rhombohedral CoAl (space group R-3m, rhombohedral), ferromagnetic (11-20) sheets with alternating magnetization
functional: DFT (PBE)
density of states within about 0.4 eV of the Fermi level: 1.087 states/eV per atom
largest spin moment on one atom: 0.000 μB
energy relative to the ferromagnetic start: 22.19 meV per Co atom

orthorhombic CoPd3Si8 (space group Cmmm, orthorhombic)
functional: DFT (PBE)
density of states within about 0.4 eV of the Fermi level: 0.272 states/eV per atom

orthorhombic HfTi3N2 (space group Pmn2_1, orthorhombic), +2.4% (001) biaxial strain
functional: DFT (PBEsol)
density of states within about 0.4 eV of the Fermi level: 0.540 states/eV per atom
energy relative to the unstrained cell: 15.51 meV/atom
mean in-plane stress, positive in tension: 8.077 GPa

monoclinic Hf2Ti3Mo3N8 (space group Pm, monoclinic), 15 GPa
functional: DFT (PBEsol)
density of states within about 0.4 eV of the Fermi level: 0.368 states/eV per atom

monoclinic Sb2AlP3 (space group Cc, monoclinic), cell parameters taken from In2AlP3
functional: DFT (PBEsol)
density of states within about 0.4 eV of the Fermi level: 0.348 states/eV per atom

monoclinic TiHf2TaO8 (space group P2, monoclinic)
functional: SCAN
remark: doubtful: the average over energy may be far from the value at the Fermi level itself, and can even change the other way
density of states within about 0.4 eV of the Fermi level: 0.262 states/eV per atom
spin polarisation near the Fermi level: 82.64 %

orthorhombic Ag5In3Sb4 (space group Pmm2, orthorhombic), shear strain of +3.6% between the [001] and [010] directions
functional: DFT (PBEsol)
remark: doubtful
density of states within about 0.4 eV of the Fermi level: 0.378 states/eV per atom

tetragonal VMoO5 (space group P4/n, tetragonal)
functional: DFT (PBEsol)
remark: doubtful: the cells may differ in a second way, such as a distortion that only some of them made, so their differences needn't come from the stated change
density of states within about 0.4 eV of the Fermi level: 0.248 states/eV per atom
spin polarisation near the Fermi level: 23.09 %
largest spin moment on one atom: 0.543 μB
measured: ordered moment 0.41 μB (for V, 2 K, neutron powder diffraction)

cubic perovskite SrFeO3 (space group Pm-3m), spins alternating (001) planes
functional: DFT (PBE)
density of states within about 0.4 eV of the Fermi level: 0.281 states/eV per atom
largest spin moment on one atom: 2.881 μB
energy relative to the ferromagnetic start: 70.45 meV per Fe atom
measured: SrFeO3 (cubic perovskite, Pm-3m): ordered moment 2.7 μB (for Fe, 77 K, stoichiometric, helical order)

cubic Zr3VO8 (space group Pm-3m, cubic)
functional: DFT (PBE)
density of states within about 0.4 eV of the Fermi level: 0.214 states/eV per atom
spin polarisation near the Fermi level: 98.93 %
largest spin moment on one atom: 1.229 μB

trigonal YVZr2 (space group P3m1, trigonal), cell parameters taken from YHfZr2
functional: r2SCAN meta-GGA
density of states within about 0.4 eV of the Fermi level: 0.983 states/eV per atom
spin polarisation near the Fermi level: -1.08 %
largest spin moment on one atom: 1.871 μB

orthorhombic NbWMo2S8 (space group Imm2, orthorhombic), -1.5% (010) biaxial strain
functional: GFN1-xTB (tight binding)
density of states within about 0.4 eV of the Fermi level: 0.299 states/eV per atom

trigonal NbMo3S4Se4 (space group P3m1, trigonal), +3% (0001) biaxial strain
functional: PBE+D3(BJ)
density of states within about 0.4 eV of the Fermi level: 0.229 states/eV per atom
energy relative to the unstrained cell: 22.80 meV/atom
mean in-plane stress, positive in tension: 6.433 GPa

hexagonal HfZr3N4 (space group P-6m2, hexagonal)
functional: r2SCAN meta-GGA
density of states within about 0.4 eV of the Fermi level: 0.248 states/eV per atom
energy relative to the P-3m1 order with 25% unlike pairs: 0.030 meV/atom

HfW2Mo3N6 (space group P-3m1), at 8 GPa
functional: r2SCAN meta-GGA
density of states within about 0.4 eV of the Fermi level: 0.364 states/eV per atom

hexagonal Pd6Ge2Si (space group P-62m, hexagonal), P-62m site ordering, fraction of unlike pairs = 50%
functional: DFT (PBEsol)
density of states within about 0.4 eV of the Fermi level: 0.244 states/eV per atom

monoclinic CSi2 (space group Cm, monoclinic)
functional: SCAN
density of states within about 0.4 eV of the Fermi level: 0.222 states/eV per atom

γ′-Fe4C (space group Pm-3m), spins alternating (111) planes
functional: DFT (PBE)
remark: doubtful
density of states within about 0.4 eV of the Fermi level: 1.249 states/eV per atom

Ni (space group Fm-3m)
functional: PW91
remark: doubtful: the average over energy may be far from the value at the Fermi level itself, and can even change the other way
density of states within about 0.4 eV of the Fermi level: 2.160 states/eV per atom

trigonal Ta2WCo9 (space group P-3m1, trigonal)
functional: RPBE
density of states within about 0.4 eV of the Fermi level: 0.946 states/eV per atom

rhombohedral IrCo (space group R-3m, rhombohedral)
functional: SCAN
density of states within about 0.4 eV of the Fermi level: 1.062 states/eV per atom
largest spin moment on one atom: 1.870 μB

tetragonal Ni9Al2Ge (space group P4/mmm, tetragonal)
functional: DFT-LDA
remark: doubtful
density of states within about 0.4 eV of the Fermi level: 0.796 states/eV per atom
spin polarisation near the Fermi level: -19.49 %

HfMo2N3 (space group C2/m), +0.8% uniaxial strain along [010]
functional: DFT (PBE)
density of states within about 0.4 eV of the Fermi level: 0.369 states/eV per atom
energy relative to the unstrained cell: 0.681 meV/atom
uniaxial stress, positive in tension: 3.062 GPa

orthorhombic TaNb3C4 (space group Pmm2, orthorhombic), +3.6% (100) biaxial strain
functional: DFT (PBEsol)
density of states within about 0.4 eV of the Fermi level: 0.239 states/eV per atom
energy relative to the unstrained cell: 58.41 meV/atom
mean in-plane stress, positive in tension: 21.76 GPa

cubic Cr2AgTe4 (space group Fd-3m, cubic)
functional: revTPSS
density of states within about 0.4 eV of the Fermi level: 0.304 states/eV per atom
spin polarisation near the Fermi level: 30.87 %
largest spin moment on one atom: 2.998 μB

cubic MnS2 (space group Fd-3m, cubic), ε_[111] = +1.5%, uniaxial
functional: WC
density of states within about 0.4 eV of the Fermi level: 0.390 states/eV per atom
spin polarisation near the Fermi level: -10.51 %
largest spin moment on one atom: 2.718 μB
measured: unstrained MnS2 (Pa-3): ordered moment 5 μB (for Mn, 4.2 K)

orthorhombic PtCo11 (space group Pmm2, orthorhombic), 10 GPa
functional: DFT-LDA
density of states within about 0.4 eV of the Fermi level: 1.191 states/eV per atom
spin polarisation near the Fermi level: -14.06 %
largest spin moment on one atom: 1.634 μB

monoclinic Zr3CN2 (space group C2/m, monoclinic)
functional: BLYP
density of states within about 0.4 eV of the Fermi level: 0.284 states/eV per atom

tetragonal Mo6PtAl (space group P-4m2, tetragonal), ε_[100] = +3%, uniaxial
functional: LAK
density of states within about 0.4 eV of the Fermi level: 0.704 states/eV per atom

Hf2TiNbN4 (space group Pmn21), +2% biaxial strain in the (001) plane
functional: rSCAN
density of states within about 0.4 eV of the Fermi level: 0.362 states/eV per atom
energy relative to the unstrained cell: 16.10 meV/atom
mean in-plane stress, positive in tension: 11.96 GPa

cubic AuInCr4Te8 (space group F-43m, cubic)
functional: DFT (PBEsol)
density of states within about 0.4 eV of the Fermi level: 0.267 states/eV per atom
spin polarisation near the Fermi level: 42.21 %
largest spin moment on one atom: 2.899 μB

orthorhombic Ta3VS10 (space group Pmm2, orthorhombic), 4 GPa
functional: optB88-vdW
density of states within about 0.4 eV of the Fermi level: 0.448 states/eV per atom